DFT results

## Li5BiO in F-43m, at 8 GPa
GGA-PBEsol results
lattice constant a: 7.265 Å
density: 4.498 g/cm³
mean distance to the nearest neighbour: 2.031 Å
shortest distance from Li to its first shell of neighbours: 1.638 Å
longest distance from Li to its first shell of neighbours: 3.146 Å
change in volume: -19.63 %

## PbSi5C5Sn in Cm
GGA-PBEsol results
volume: 13 Å³/atom

## Cr3Pt in P6_3/mmc
SevenNet-l3i5 (machine-learned potential) results
volume: 13 Å³/atom
expt.: Cr3Pt (Pm-3n): volume = 13.08 Å³/atom (diffraction)

## InGa4N5 in I-4m2
GGA-PBEsol results
density: 6.345 g/cm³
mean distance to the nearest neighbour: 1.974 Å
lattice constant a: 3.242 Å
lattice constant c: 23.09 Å
mean distance from the N site to its 4 nearest neighbours: 1.992 Å